First-principles data

Formula	Symmetry	Case	Functional	Remark	Result	lab value
Si6C4SnGe	P1	-0.5% biaxial strain in the (001) plane	r²SCAN	-	volume per atom 13.6 Å³/atom	-
B2AlSb3	C2221	-	r²SCAN	-	incompressibility 81 GPa	-
orthorhombic HfSnO4	Cmmm, #65	-	GW (G0W0 from PBE)	-	calculated E_gap 3.73 eV	-
Cd2SeSO8	Amm2	+0.8% biaxial strain in the (001) plane	GGA-PBE	-	average electron effective mass 0.41 m0	-
orthorhombic SrNiO2	Cmcm, #63	spins ferromagnetic	GGA-PBEsol	-	a-axis lattice constant 3.661 Å; b 16.12 Å; cell parameter along the c axis 3.707 Å; volumetric mass density 5.415 g cm⁻³; average nearest-neighbor distance 2.016 Å	SrNiO2 (Cmcm): a = 3.581, b = 16.362, c = 3.915 Å (diffraction, on the paper's own axes)
Zr4SiGe3	Pmm2	-	GGA-PBE	-	density of states within about 0.2 eV of the Fermi energy 0.353 states/eV per atom	-
orthorhombic ZrTaSi2	Pmmm, #47	-	PET-OMAD-S (machine-learned potential)	without LO-TO splitting	highest optical phonon frequency at Γ 402 cm⁻¹	-
rhombohedral HgMgSe2	R3m, #160	-	PET-OMat-S (machine-learned potential)	-	total energy with respect to the P3m1 structure 4.70 meV per atom	-
monoclinic CdBiS2Br	C2/m, #12	-	r²SCAN+D3(BJ)	-	calculated E_gap 2.14 eV	-
orthorhombic KYPt2As2	Pmm2, #25	-	GGA-PBE	-	volume per atom 22.5 Å³/atom	-
Ti2Te3S	-	two-dimensional (2D) nanosheet	GGA-PBEsol	-	density of states within about 0.2 eV of the Fermi energy 0.642 states/eV per atom	-
breithauptite (nickel antimonide)	-	+1% uniaxial strain along [0001]	GGA-PBEsol	-	density of states within about 0.2 eV of the Fermi energy 0.494 states/eV per atom; ⟨v_F⟩ 6.245 10⁵ m/s; strain energy E_s 0.565 meV per atom; uniaxial stress (tension positive) 1.393 GPa	-